BeTeO$_4$ (space group I$\bar{4}$), neutral vacancy on the Te sublattice, supercell size: 30 atoms by r²SCAN (remark: doubtful: the result may have an error that comes from the set-up or the analysis) → mean radial displacement of the defect's first coordination shell (positive outward) -0.424 Å
Mo$_2$Se$_3$Te (space group Pmc2$_1$), 2D sheet, number of layers: 2 by PET-MAD-S 1.6+D3(BJ) (machine-learned potential) → cleaving energy 0.45 J/m2
TiCuAl$_4$ (space group I$\bar{4}$m2), Pt-on-Cu substitution, 1 of 4 replaced by revPBE → electronic DOS in a window of about ±0.4 eV centered on the Fermi energy 0.424 states/eV per atom
MgZnI$_4$ (space group P2/m), 2D sheet, 1L by PET-OMAD-S+D3(BJ) (machine-learned potential) → formation energy -1.01 eV atom⁻¹
TiNiGe (space group Pnma), (001) surface, 7.1 Å film by vdW-DF-C09 → vacuum work function 3.82 eV
r-boron nitride, 2D sheet, number of layers: 3 by vdW-DF2 (remark: doubtful) → VBM depth below vacuum 5.88 eV
PtGe4 (space group P4/nbm), (101) surface, 3.8 Å film by PBE (remark: doubtful: it includes the strain energy of another functional's geometry) → surface formation energy 0.53 J/m2
chalcopyrite cadmium germanium phosphide(110) slab, 10.1 Å thin film by SevenNet-l3i5 (machine-learned potential) → surface formation energy 0.54 J/m2
TaVN$_2$ (space group Imm2) by PBEsol (remark: doubtful) → electronic DOS in a window of about ±0.2 eV centered on the Fermi energy 0.096 states/eV per atom
Ta$_3$NbC$_4$ (space group Cmmm), P-on-C substitution (next to 1 Nb and 5 Ta), 1 of 16 replaced by PET-OMAD-S (machine-learned potential) → substitutional energy 1.28 eV
MnP-type ZrTe (space group Pnma), (010) surface, 3.8 Å film by PBE → surface formation energy 0.71 J/m2
SiGeO4 (space group Cmmm), neutral Ge-on-Si antisite, 24-atom cell by PBE0@PBE → computed max. energy gap near E$_F$ 5.293 eV, computed HOMO-LUMO gap 5.293 eV
InGa$_3$TeSe$_3$ (space group P3m1), Bi-on-Se substitution (site 2 of 3), doped with 8.33% bismuth by PBE+D3(BJ)-ATM (remark: doubtful) → total spin magnetic moment of the cell 0.444 Bohr magnetons, largest on-site spin moment 0.043 Bohr magnetons
NaLiTaNbO$_6$ (space group C2) by PBE (remark: doubtful) → electron band mass 3.25 m₀
Mn$_2$FeGe(100) slab (space group Ama2), 6.2 Å thin film by PBE → nearest-neighbor distance averaged over all atoms 2.496 Å, slab thickness d between the centres of the outermost atoms 4.574 Å, minimum distance between any two atoms 2.447 Å
CsCl-type ScAl, Ta-on-Sc substitution, 1 of 16 replaced by LAK → electronic DOS in a window of about ±0.4 eV centered on the Fermi energy 0.482 states/eV per atom
GaIn$_2$P$_2$As (space group Cm) by PBE (remark: doubtful: it includes the strain energy of another functional's geometry) → formation energy -0.27 eV atom⁻¹
RuIn3 (space group P42/mnm) by r²SCAN → lattice constant a 7.030 Å, cell parameter along the c axis 7.306 Å, ρ$_{calc}$ 8.195 g cm⁻³, nearest-neighbor distance averaged over all atoms 2.672 Å, minimum distance between any two atoms 2.655 Å; vs experiment: a = 6.995, c = 7.236 Å (powder X-ray diffraction)
SnSiO$_4$ (space group Cmmm), neutral antisite Sn on the Si sublattice, 24-atom cell, chemical potentials of the pure elements by r²SCAN (remark: doubtful: it includes the strain energy of another functional's geometry) → ΔE$_f$ 2.97 eV
GeSi$_2$ (space group P3m1) by PBEsol → computed max. energy gap near E$_F$ 0.444 eV, computed HOMO-LUMO gap 0.444 eV
TaMoN2 (space group Pmm2), O substituting for N (next to 2 Mo and 4 Ta), 6.25% O by r²SCAN → electronic DOS in a window of about ±0.4 eV centered on the Fermi energy 0.401 states/eV per atom
CoTiO3 (space group R-3), (0001) surface, 14.0 Å film by r²SCAN → VBM depth below vacuum 4.52 eV
NaYPd10 (space group P6/mmm) by PBEsol → electronic DOS in a window of about ±0.4 eV centered on the Fermi energy 0.824 states/eV per atom
CsRbMg$_2$Cl$_6$ (space group P$\bar{6}$m2) by PET-OMAD-S (machine-learned potential) → formation energy -2.00 eV atom⁻¹